First-principles data

YMoN2 (P2/c) by r2SCAN meta-GGA -> volume 12.1 Å³ per atom
K3NaSn3Se8 (P4/nbm), As on Se's site by the study of a defect (r2SCAN+rVV10, against HSE06's band edges) -> defect's formation energy in mid-gap, under the growth that favours it 1.15 eV
Co2Fe3 (I4/mmm), (1 0 7)-oriented surface by r2SCAN meta-GGA -> work function 4.56 eV
In3AgSb2Te2 (P-4m2), neutral missing Ag atom, Ag-rich by r2SCAN+rVV10 -> formation energy 0.37 eV
CuPrS2 (P21/c) by HSE06 hybrid DFT (remark: 4f levels left out) -> calculated least direct gap 2.05 eV
RuLaBa2O6 (C2/m) by r2SCAN meta-GGA -> volume 15.7 Å³ per atom [measured: RuLaBa2O6 (P-1): volume = 15.59 Å³/atom (diffraction)]
Zr3SiO8 (I-42m), interstitial F atom by r2SCAN meta-GGA -> binding energy of one added F atom -0.70 eV, volume that one added F atom takes up 8.9 Å³, change of the cell's net moment with one F atom added 1 μB
Ni16SnSi15O48 (P1) by r2SCAN+U -> volume 10.9 Å³ per atom